Crystal & Symmetry & Case & experiment & Method & Remark & Result \\
\hline
Ta2NbMo3 & R-3m & on the lattice of Hf2NbMo3 & - & r²SCAN & - & bulk modulus 182 GPa \\
Mg2Cd6S7Se & P3m1 & - & - & HSE06 & - & onset of strong absorption (10 per μm) 3.760 eV; reflectance at 589 nm 16.58 %; refractive index at 589 nm 2.374; extinction coefficient at 589 nm 0.018; refractive index at 193 nm 2.372; extinction coefficient at 193 nm 1.267 \\
Al1 C1 V2 & R3m, #160 & - & - & RPA@r2SCAN & - & energy relative to the P63/mmc structure 17.39 meV/atom \\
Al1 Cu1 Ti2 & P2$_1$/m, #11 & ε_[100] = +2.4%, uniaxial & - & EAM (force field) & doubtful: it relaxed to a cell whose proportions differ from the given one's by over 8% & volume 16.1 Å³ per atom \\
Ag1 Al1 O2 & P6$_3$/mmc, #194 & - & volume = 11.09 Å³/atom (diffraction) & MS2 & - & volume 11.0 Å³ per atom \\
As4 Ca1 Ir4 La1 & P4/mmm, #123 & - & - & r²SCAN & - & volume 19.4 Å³ per atom \\
rock-salt ScP & Fm$\bar{3}$m, #225 & - & formation enthalpy = -343 kJ/mol (298 K, Knudsen effusion at 1767-2209 K) & GGA-PBEsol & - & formation energy -1.56 eV per atom \\
Mo3 Ti4 & Cm, #8 & - & - & GGA-PBEsol & without LO-TO splitting & highest zone-center phonon 264 cm⁻¹ \\
Al6 As5 B1 P2 & Imm2, #44 & - & - & PET-MAD-S 1.6+D3(BJ) (machine-learned potential) & - & volume 20.6 Å³ per atom \\
Ag1 Ba2 Fe2 N3 & Cc, #9 & - & - & LDA & doubtful: it includes the strain energy of another functional's geometry & formation energy -0.71 eV per atom \\
ordered Hg$_{0.2}$Cd$_{0.8}$S & I$\bar{4}$, #82 & - & - & HSE06 & - & electron effective mass 0.15 electron masses \\
Fe1 In1 Mn6 O2 & Fm$\bar{3}$m, #225 & - & - & GGA-PBEsol & - & elastic constant C44 54.13 GPa; largest spin moment on one atom 2.886 μB; Poisson's ratio (Hill average) 0.331; longitudinal speed of sound in a polycrystal 5.136 km/s; transverse speed of sound in a polycrystal 2.579 km/s; elastic Debye temperature 376.0 K \\
Ir1 Rh3 Zr2 & R$\bar{3}$m, #166 & - & - & r²SCAN & - & volume 16.5 Å³ per atom \\
In2GaPBi2 & I-4m2 & +1.2% shear strain between [001] and [110] & - & PET-OMAD-S (machine-learned potential) & - & energy relative to the unstrained cell 0.385 meV/atom; shear stress 0.314 GPa \\
Cl3 Cs1 V1 & P6$_3$/mmc, #194 & +1% isotropic strain within the (0001) plane & - & M06-SX & doubtful: the run may have ended in a false, metastable or unconverged electronic or spin state & theoretical band gap 0.00 eV \\
Mn6ZnGe & P-6m2 & - & - & PBEsol+DMFT & - & largest lasting moment of a d shell in the paramagnet 1.455 μB; largest instantaneous moment of a d shell 2.394 μB; mass enhancement of the quasiparticles 3.200 \\
Sn1 Ti2 W3 & Cmmm, #65 & - & - & GGA-PBEsol & - & volume 16.3 Å³ per atom \\
Ba4Hf3RuO12 & P4/mmm & - & - & PBEsol+DMFT & - & largest lasting moment of a d shell in the paramagnet 1.466 μB; largest instantaneous moment of a d shell 1.950 μB; mass enhancement of the quasiparticles 3.558 \\
ordered Ge$_{0.2}$Si$_{0.8}$ & I4$_1$/amd, #141 & - & Ge0.2Si0.8 (alloy, amorphous): optical gap = 1.62 eV (film, hydrogenated (a-Si1-xGex:H), glow discharge) & LDA & - & theoretical band gap 0.34 eV \\
Cr2 Ge2 Sc1 & I4/mmm, #139 & biaxially strained by -1.5% in the (001) plane, cell otherwise fixed & - & HSE06 & - & magnetic moment 0.00 μB per atom \\
Mo3 Ru2 & R$\bar{3}$m, #166 & - & - & HSE06 & doubtful: it includes the strain energy of another functional's geometry & formation energy 0.29 eV per atom \\
MoPtGa & Cmmm & - & - & HSE06 & doubtful: it relaxed to a cell whose proportions differ from the given one's by over 8% & volume 15.1 Å³ per atom \\
MnFe3Al2 & Cmmm & at 6 GPa & - & PET-OMat-S (machine-learned potential) & - & volume 11.1 Å³ per atom \\
VAu2 & Cmcm & -4.5% uniaxial strain along [100], other dimensions held & - & PET-OMat-S (machine-learned potential) & doubtful & energy relative to the unstrained cell 27.09 meV/atom; uniaxial stress, positive in tension -12.68 GPa \\